Calculated properties

Experiment gives unstrained Cu (Fm-3m) a volume of 11.81 Å³/atom (diffraction). Within r²SCAN, copper (+1.5% biaxial strain in the (110) plane) is found to have an atomic volume of 11.6 A^3/atom.